How well do first-principles methods describe NaZnF3 (Pnma)?

Formation energy: calculated: r2SCAN+rVV10 -2.812 eV/atom; DFT-PBE -2.487 eV/atom; SevenNet-0 (machine-learned potential) -2.493 eV/atom; DFT-r2SCAN -2.771 eV/atom; DFT (LDA) -2.78 eV/atom; DFT-PBEsol -2.504 eV/atom; DFT-HSE06 -2.657 eV/atom; HSE06+D3 -2.681 eV/atom | measured: -1344 kJ/mol, or -2.785 eV/atom (formation enthalpy, powder, 298 K, solution calorimetry in nitric acid); -1341 kJ/mol, or -2.779 eV/atom (formation enthalpy, powder, 298 K, quantitative DTA of the reaction NaF + ZnF2)
Volume: calculated: DFT (LDA) 11.04 Å³/atom; DFT-r2SCAN 11.56 Å³/atom; DFT-HSE06 11.87 Å³/atom; r2SCAN+rVV10 11.38 Å³/atom; CHGNet 0.3.0 (machine-learned potential) 12.25 Å³/atom; DFT-PBE 12.24 Å³/atom; DFT-PBEsol 11.74 Å³/atom; CHGNet 0.3.0+D3(BJ) (machine-learned potential) 11.88 Å³/atom; SevenNet-0 (machine-learned potential) 12.31 Å³/atom; HSE06+D3 11.48 Å³/atom | measured: 11.72 Å³/atom (293 K, diffraction)
Bulk modulus: calculated: DFT-r2SCAN 79 GPa | measured: 64.98 GPa (powder, synchrotron X-ray diffraction in a diamond anvil cell)